[DFT-PBE] SmFe₂SiC (Cmcm): density = 7.35 g cm⁻³, E_compound − E_competing phases = -22 meV/atom, total DOS at the Fermi energy = 0.74 per eV per atom
[r2SCAN+U] CuSc₂TiO₆ (P2₁/c): net spin moment = 0.00 μB/atom
[DFT-HSE06] Cs₄RaSbBr₃ (R3m): calculated direct band gap = 1.51 eV
[DFT-r2SCAN] Sr₂CoO₄ (I4/mmm): highest magnetic moment on any atom = 1.69 μB, saturation magnetization = 0.26 T, Fermi-level spin polarization magnitude = 66 %
[DFT-r2SCAN] Li₄Mn₂P₃ (Imm2): atomic volume = 16.2 Å³ per atom
[r2SCAN+rVV10] Rb₃AuPb₄ (Pmmn): atomic volume = 39.8 Å³ per atom
[r2SCAN+rVV10] Ba₂TeCl₃ (I4/mmm): calculated VBM–CBM gap = 0.00 eV
[DFT-r2SCAN] Be₂(PO₄)F (P2₁): calculated direct band gap = 7.42 eV
[DFT-r2SCAN] Co6PdPt (P-6m2): atomic volume = 11.9 Å³ per atom
[DFT-HSE06] LaBiO₂I₂ (P4mm): calculated direct band gap = 2.75 eV
[DFT-r2SCAN] MnCuAl₂ (P4/mmm): net spin moment = 0.00 μB/atom
[DFT-r2SCAN] SrRuP (P4/nmm), spin polarization neglected: bulk modulus B = 47 GPa
[r2SCAN+U] α-Cs₂MoO₄: density = 4.35 g cm⁻³, E_compound − E_competing phases = -161 meV/atom [lab value: density 4.38 g/cm³ (orthorhombic, 298 K)]
[r2SCAN+rVV10] RbAgMgI₄ (I222): E_compound − E_competing phases = 22 meV/atom
[DFT-r2SCAN] MgBe2H6 (F222): net spin moment = 0.00 μB/atom
[r2SCAN+U] CsFeTiO₄ (R3̄m): atomic volume = 21.6 Å³ per atom
[DFT-r2SCAN] W₃MnB₄ (Pmm2): bulk modulus B = 318 GPa
[r2SCAN+rVV10] Eu₂SiO₄ (P2₁/m): ΔHf = -3.22 eV per atom
[DFT-r2SCAN] karrooite (MgTi₂O₅): negative of the energy of reaction with solid silicon = 0.84 eV per Si atom, weight gain in the first step of silicon uptake = 5.6 %
[DFT-r2SCAN] KNi₅AlAs₂ (P4/mmm): shear modulus G = 40 GPa, elastic modulus = 102 GPa
[DFT-r2SCAN] Ti₂CO (Fd3̄m): bulk modulus B = 241 GPa
[r2SCANh] Ra₂AcBiO₆ (I4/m): calculated VBM–CBM gap = 3.44 eV
[r2SCAN+rVV10] ZrI₂Cl (Pmmn): ΔHf = -1.44 eV per atom
[r2SCAN+U+rVV10] K₂NbVCl₆ (C2/m): density = 2.90 g cm⁻³, E_compound − E_competing phases = 98 meV/atom
[DFT-r2SCAN] TaVNi (Cmcm): density = 11.58 g cm⁻³, E_compound − E_competing phases = 29 meV/atom, cohesive energy (E_coh) = 5.96 eV per atom, total DOS at the Fermi energy = 0.88 per eV per atom
[r2SCAN+rVV10] UMn₂BiN (P2₁/m) (remark: the magnetic order is undecided): net spin moment = 0.00 μB/atom
[r2SCAN+rVV10] Ga₂CrS₄ (C2/m): highest magnetic moment on any atom = 3.27 μB, saturation magnetization = 0.00 T
[DFT-PBE] TiAl3-type Pd₃In: density = 10.95 g cm⁻³, E_compound − E_competing phases = 7 meV/atom, cohesive energy (E_coh) = 3.81 eV per atom, total DOS at the Fermi energy = 0.39 per eV per atom
[DFT-r2SCAN] UScTc₂ (R3̄m): ΔHf = -0.27 eV per atom
[DFT-r2SCAN] ReMnAl₄ (P6₄22): highest magnetic moment on any atom = 2.82 μB, saturation magnetization = 0.29 T, Fermi-level spin polarization magnitude = 72 %, FM stabilisation energy against the most favourable competing order = 45 meV per magnetic atom
[HSEsol] Cs₃SbO₃ (P2₁3): atomic volume = 26.8 Å³ per atom [lab value: volume 27.24 Å³/atom (293 K, diffraction)]
[DFT-PBE] Sr2AuAs (Fm-3m): net spin moment = 0.00 μB/atom